Simulation summary

crystal	space group	system	lab value	method	result
body-centered tetragonal indium	-	-1.2% uniaxial strain along [100]	unstrained In (I4/mmm): plasma energy = 10.9 eV (unrestricted Drude plus two-Lorentz fit)	DFT-LDA	N(E) within ~0.2 eV of E$_F$ 0.434 states/eV per atom; mean carrier speed at the Fermi energy 15.46 10⁵ m/s; polarization-averaged intraband plasma energy 10.99 eV; mean ρ$_0$ × λ over crystal directions 6.795 10⁻¹⁶ Ω m²
B1 zirconium carbide	-	at 8 GPa	-	GGA-PBE	N(E) within ~0.2 eV of E$_F$ 0.151 states/eV per atom; mean carrier speed at the Fermi energy 5.625 10⁵ m/s
NiCoSi$_2$	P4/mmm, #123	-	-	r2SCAN meta-GGA	N(E) within ~0.2 eV of E$_F$ 0.471 states/eV per atom; mean carrier speed at the Fermi energy 4.143 10⁵ m/s; polarization-averaged intraband plasma energy 5.349 eV; in-plane Drude plasma frequency 5.496 eV; unscreened plasma frequency along c 5.041 eV; mean ρ$_0$ × λ over crystal directions 9.338 10⁻¹⁶ Ω m²
TiNbMoRu	F$\bar{4}$3m, #216	-	-	GGA-PBE	N(E) within ~0.2 eV of E$_F$ 0.782 states/eV per atom; mean carrier speed at the Fermi energy 3.951 10⁵ m/s
divanadium carbide	P$\bar{3}$m1, #164	-	-	r2SCAN meta-GGA	N(E) within ~0.2 eV of E$_F$ 0.402 states/eV per atom; mean carrier speed at the Fermi energy 2.262 10⁵ m/s; resistivity–mean free path product in the basal plane 22.50 10⁻¹⁶ Ω m²
211 MAX phase Ti$_2$AlC	-	-1% biaxial strain in the (0001) plane	-	DFT-LDA	N(E) within ~0.2 eV of E$_F$ 0.343 states/eV per atom; elastic strain energy 3.410 meV per atom; average in-plane stress (tensile positive) -3.934 GPa
C15 Laves phase BaRh$_2$	-	on the lattice of SrRh2	-	r²SCAN+SOC	N(E) within ~0.2 eV of E$_F$ 1.065 states/eV per atom
B2 RuGa	-	-	-	r2SCAN meta-GGA	N(E) within ~0.2 eV of E$_F$ 0.850 states/eV per atom; mean carrier speed at the Fermi energy 4.975 10⁵ m/s; polarization-averaged intraband plasma energy 7.588 eV; mean ρ$_0$ × λ over crystal directions 5.856 10⁻¹⁶ Ω m²
ordered WGe$_{0.5}$Si$_{0.5}$	P$\bar{6}$m2, #187	-	-	DFT-LDA	N(E) within ~0.2 eV of E$_F$ 0.327 states/eV per atom; mean carrier speed at the Fermi energy 4.542 10⁵ m/s
TaMo	P4/nmm	on the lattice of WMo	-	AM05	N(E) within ~0.2 eV of E$_F$ 0.540 states/eV per atom; mean carrier speed at the Fermi energy 7.884 10⁵ m/s
D022-TiGa$_3$	I4/mmm, #139	+0.5% biaxial strain in the (001) plane	-	r2SCAN meta-GGA	N(E) within ~0.2 eV of E$_F$ 0.343 states/eV per atom; mean carrier speed at the Fermi energy 5.866 10⁵ m/s; elastic strain energy 0.689 meV per atom; average in-plane stress (tensile positive) 1.359 GPa
InAuPdSn	P3m1, #156	-	-	r2SCAN meta-GGA	N(E) within ~0.2 eV of E$_F$ 0.492 states/eV per atom; mean carrier speed at the Fermi energy 8.156 10⁵ m/s
TiMoGe$_4$	P4/mmm, #123	-	-	GGA-PBEsol	N(E) within ~0.2 eV of E$_F$ 0.378 states/eV per atom; polarization-averaged intraband plasma energy 4.332 eV; in-plane Drude plasma frequency 4.726 eV; unscreened plasma frequency along c 3.409 eV; mean ρ$_0$ × λ over crystal directions 15.02 10⁻¹⁶ Ω m²; resistivity–mean free path product in the basal plane 13.06 10⁻¹⁶ Ω m²
NaAg2	Fd-3m	+1% biaxial strain in the (001) plane	-	r2SCAN meta-GGA	N(E) within ~0.2 eV of E$_F$ 0.271 states/eV per atom; polarization-averaged intraband plasma energy 6.190 eV; in-plane Drude plasma frequency 6.199 eV; unscreened plasma frequency along c 6.173 eV; mean ρ$_0$ × λ over crystal directions 13.46 10⁻¹⁶ Ω m²; resistivity–mean free path product in the basal plane 13.35 10⁻¹⁶ Ω m²
LaCo$_2$B$_2$	I4/mmm, #139	+1% uniaxial strain along [001]	-	r2SCAN meta-GGA	N(E) within ~0.2 eV of E$_F$ 0.410 states/eV per atom; polarization-averaged intraband plasma energy 3.837 eV; in-plane Drude plasma frequency 3.625 eV; unscreened plasma frequency along c 4.230 eV; mean ρ$_0$ × λ over crystal directions 14.50 10⁻¹⁶ Ω m²; resistivity–mean free path product in the basal plane 16.00 10⁻¹⁶ Ω m²
CuRh	P$\bar{3}$m1, #164	on the lattice of RuRh	-	GGA-PBEsol	N(E) within ~0.2 eV of E$_F$ 1.199 states/eV per atom; mean carrier speed at the Fermi energy 3.120 10⁵ m/s; polarization-averaged intraband plasma energy 5.830 eV; in-plane Drude plasma frequency 6.089 eV; unscreened plasma frequency along c 5.275 eV; mean ρ$_0$ × λ over crystal directions 6.927 10⁻¹⁶ Ω m²
hcp tin	-	-	-	GGA-PBE	N(E) within ~0.2 eV of E$_F$ 0.536 states/eV per atom; mean carrier speed at the Fermi energy 12.01 10⁵ m/s; energy relative to the diamond cubic phase 74.53 meV per atom
WTiN	R3m, #160	-	-	r2SCAN meta-GGA	N(E) within ~0.2 eV of E$_F$ 0.557 states/eV per atom; mean carrier speed at the Fermi energy 4.086 10⁵ m/s; polarization-averaged intraband plasma energy 4.797 eV; in-plane Drude plasma frequency 4.766 eV; unscreened plasma frequency along c 4.859 eV; mean ρ$_0$ × λ over crystal directions 9.960 10⁻¹⁶ Ω m²
NbCo$_2$Al	P4/mmm, #123	-	-	GGA-PBEsol	N(E) within ~0.2 eV of E$_F$ 0.715 states/eV per atom; mean carrier speed at the Fermi energy 3.876 10⁵ m/s; modulus of rigidity (Hill average) 99.51 GPa; VRH-averaged elastic modulus E 257.9 GPa; elastic modulus C$_{11}$ 328.2 GPa; elastic modulus C$_{12}$ 142.4 GPa
tetragonal titanium hydride	-	at 9 GPa	-	AM05	N(E) within ~0.2 eV of E$_F$ 0.308 states/eV per atom
CaNi$_2$Ge$_2$	I4/mmm, #139	-	-	MS2	N(E) within ~0.2 eV of E$_F$ 0.597 states/eV per atom
SrCd2Si2	P-3m1	-	-	r2SCAN meta-GGA	N(E) within ~0.2 eV of E$_F$ 0.635 states/eV per atom
TaSiC$_2$	P3m1, #156	-	-	GGA-PBE	N(E) within ~0.2 eV of E$_F$ 0.275 states/eV per atom
L11 PtAg	-	-	-	r²SCAN+rVV10	N(E) within ~0.2 eV of E$_F$ 0.386 states/eV per atom; mean carrier speed at the Fermi energy 8.832 10⁵ m/s